1. Ti3Al0.75Ge0.25C2 (space group P63/mmc), random alloy: r2SCAN V/N 13 A^3/atom
2. TlThTe<sub>2</sub>Br (space group P2<sub>1</sub>/m, #11): r2SCAN+rVV10 V/N 39 A^3/atom
3. Si0.733Tc0.267C (space group F-43m), random alloy: r2SCAN V/N 11 A^3/atom
4. TiSrTl2S4 (space group #31): r2SCAN+rVV10 V/N 29 A^3/atom
5. barium hexafluoridorhodate(IV) (BaRhF<sub>6</sub>) (space group R-3m, #166): r2SCAN V/N 15 A^3/atom
6. FePt<sub>0.75</sub>Pd<sub>0.25</sub> (space group P4/mmm, #123), random solid solution: r2SCAN V/N 14 A^3/atom
7. K2NiF4-type dicalcium germanate: r2SCAN V/N 12 A^3/atom [experimental value: Ca2GeO4 (Pnma): volume = 14.46 Å³/atom (295 K, diffraction)]
8. Y<sub>0.238</sub>Mg<sub>0.762</sub>NiSb (space group F-43m, #216), random solid solution: r2SCAN V/N 19 A^3/atom
9. CaGe0.5Sn0.5 (space group Cmcm), random alloy: r2SCAN V/N 28 A^3/atom
10. Al3NiC3 (space group R-3m), random alloy: r2SCAN V/N 11 A^3/atom
11. Al<sub>0.5</sub>Y<sub>0.5</sub>B<sub>2</sub> (space group P6/mmm, #191), random solid solution: r2SCAN (remark: The cell didn't keep the structure that is given, since its atoms moved up to 0.9 Å from their sites, so its values are those of a distorted form) V/N 11 A^3/atom
12. WMoO<sub>6</sub> (space group Amm2, #38): r2SCAN V/N 14 A^3/atom
13. CdSnBr<sub>4</sub> (space group C2/m, #12): r2SCAN+rVV10 V/N 31 A^3/atom
14. Sc<sub>1.5</sub>Zr<sub>1.5</sub>Fe<sub>2</sub>Si<sub>3</sub> (space group Cmcm, #63), random solid solution: r2SCAN V/N 16 A^3/atom
15. double perovskite BaYCo<sub>2</sub>O<sub>5</sub> (space group Pmma, #51): r2SCAN V/N 13 A^3/atom [experimental value: volume = 12.52 Å³/atom (diffraction)]
16. Sc<sub>0.892</sub>Y<sub>0.108</sub>N (space group Fm-3m, #225), random solid solution: r2SCAN V/N 12 A^3/atom
17. HgCdAsBr (space group Pmma): r2SCAN+rVV10 V/N 30 A^3/atom
18. ZnAlAsSe (space group R3m, #160): r2SCAN V/N 23 A^3/atom
19. Zr0.852Te0.148Se2 (space group P-3m1), random alloy: r2SCAN+rVV10 V/N 26 A^3/atom
20. PuBr<sub>2</sub>F (space group P6<sub>3</sub>/mmc, #194): r2SCAN+rVV10 V/N 25 A^3/atom
21. gallium orthoniobate (GaNbO<sub>4</sub>) (space group C2/m, #12): r2SCAN V/N 12 A^3/atom [experimental value: GaNbO4 (C2): volume = 12.59 Å³/atom (diffraction)]
22. InAl3P4 (space group P-43m): r2SCAN V/N 22 A^3/atom
23. Co<sub>1.5</sub>Ru<sub>0.5</sub>MnSn (space group Fm-3m, #225), random solid solution: r2SCAN V/N 14 A^3/atom
24. Ti3ICl7 (space group Cm): r2SCAN+U+rVV10 V/N 26 A^3/atom